Calculated properties

formula  space group  system  functional  result  experimental value
B1 ScN  -  substitutional O impurity at the N site, 1 in every 16 substituted  GGA-PBEsol  lattice parameter a 4.467 Å; average distance from the impurity site to the 6 nearest atoms 2.268 Å; ΔV/V (per-atom volumes) -0.301 %  -
ordered SnS<sub>1.4</sub>Se<sub>0.6</sub>  P3m1, No. 156  -  PBE+D3(BJ)  lattice parameter a 3.720 Å; unit-cell parameter c 29.32 Å  -
beta-K<sub>2</sub>CO<sub>3</sub>  C2/c, No. 15  substitutional B impurity at the C site, doped with 8.33% boron  r²SCAN  lattice parameter a 5.600 Å; length of lattice vector b 10.06 Å; unit-cell parameter c 6.753 Å; average distance from the impurity site to the 3 nearest atoms 1.358 Å; ΔV/V (per-atom volumes) 0.398 %  -
cubic antiperovskite Ca<sub>3</sub>SnO  -  -  GGA-PBEsol  lattice parameter a 4.779 Å  a = 4.83 Å (cubic antiperovskite)
B20 RuGe  P213  -  GGA-PBEsol  lattice parameter a 4.829 Å; mass density 10.24 g/cc; mean distance to the closest neighbouring atom 2.450 Å; minimum interatomic distance 2.450 Å  a = 4.85 Å (cubic)
W4S3Te5  Pm  Ta substituting for W (site 3 of 4), 25% Ta  r2SCAN+D3(BJ)  lattice parameter a 6.070 Å; length of lattice vector b 3.340 Å; unit-cell parameter c 14.32 Å; average distance from the impurity site to the 8 nearest atoms 2.750 Å; ΔV/V (per-atom volumes) 0.795 %  -
Nb<sub>2</sub>InC MAX phase  -  -  r²SCAN  lattice parameter a 3.182 Å; unit-cell parameter c 14.45 Å  a = 3.172, c = 14.37 Å (powder)
ordered Hf<sub>0.5</sub>Ti<sub>0.5</sub>C  R-3m, No. 166  -  GGA-PBE  lattice parameter a 3.192 Å; unit-cell parameter c 15.56 Å  -